1. BiKSTe (R3m, rhombohedral): DD-RSH-CAM calculated E_g 2.12 eV
2. rock-salt GaTe (Fm-3m, cubic), +4.5% shear strain between [001] and [110]: HISS calculated E_g 0.00 eV [observed: unstrained GaTe (monoclinic layered, C2/m): band gap 1.66 eV (photoluminescence)]
3. Sn2ZrS3Se3 (P3m1, trigonal), +1.5% uniaxial strain along [11-20], other dimensions held: evGW0@r²SCAN calculated E_g 1.45 eV
4. CdRb2Br4 (I4/mmm, tetragonal), on the lattice of Rb2CrBr4: DFT-r2SCAN calculated E_g 2.95 eV
5. RbYTe2 (P63/mmc): DFT (LDA) calculated E_g 1.09 eV
6. ZrCd2N2 (P-3m1, trigonal): DFT (LDA) calculated E_g 0.00 eV
7. Mo4N3 (Cmmm, orthorhombic): DFT-HSE06 calculated E_g 0.00 eV
8. SiO2 (Pna2_1, orthorhombic): N12 calculated E_g 6.22 eV [observed: SiO2 (phase not stated): band gap 8.6 eV]
9. SnCdLi2Br6 (R3, rhombohedral), -1.5% biaxial strain in the (10-10) plane: DFT-HSE06 calculated E_g 3.32 eV
10. beta-AlCuO2: DD-r²SCANH calculated E_g 2.61 eV
11. Mg2Pb3 (R-3m): HISS calculated E_g 0.00 eV
12. Sn2Ca2SrBa (Pmn2_1, orthorhombic): DFT-HSE06 calculated E_g 0.64 eV
13. Mg2SiO4 (P-3m1, trigonal), +3.6% uniaxial strain along [11-20], other dimensions held: DFT-HSE06 calculated E_g 6.42 eV [observed: unstrained Mg2SiO4 (forsterite, Pnma): band gap 8.4 eV (single crystal)]
14. Sr2N2Cl (C2/c, monoclinic): HISS (remark: doubtful: a missing or small moment may come from starting with too little spin, or none) calculated E_g 0.00 eV
15. Al3BN3P (P3m1, trigonal): rSCAN calculated E_g 1.94 eV
16. Mg2Cd2HgSeTe4 (Cm): vdW-DF-cx calculated E_g 0.94 eV
17. ScVO4 (P2/c), -2.4% uniaxial strain along [010], other dimensions held: r²SCANh calculated E_g 3.06 eV [observed: unstrained ScVO4 (I41/amd): optical gap 3.49 eV (77 K, lowest band of the luminescence excitation spectrum)]
18. InScSb2Te6 (R3m, rhombohedral): optB88-vdW calculated E_g 0.00 eV
19. SnCu2STeSe (P2_1, monoclinic): AM05 (remark: doubtful: the gap is so narrow that the bands may be crossed or inverted) calculated E_g 0.03 eV
20. VTa5 (Cmmm, orthorhombic): MS-PBEl calculated E_g 0.00 eV
21. Ba2Ag5LaSe5S (Cm), +1% biaxial strain in the (010) plane, other dimensions held: DFT-PBEsol calculated E_g 1.07 eV
22. AlGa2PSb2 (P3m1, trigonal), +1% biaxial strain in the (10-10) plane: DFT-HSE06 calculated E_g 0.00 eV
23. FeO2 (P4_2nm, tetragonal), +1.6% uniaxial strain along [100]: PBE0 calculated E_g 1.97 eV
24. WO3 (Pbcm, orthorhombic): HISS+SOC calculated E_g 3.24 eV [observed: WO3 (monoclinic): band gap 2.6 eV (approximate value)]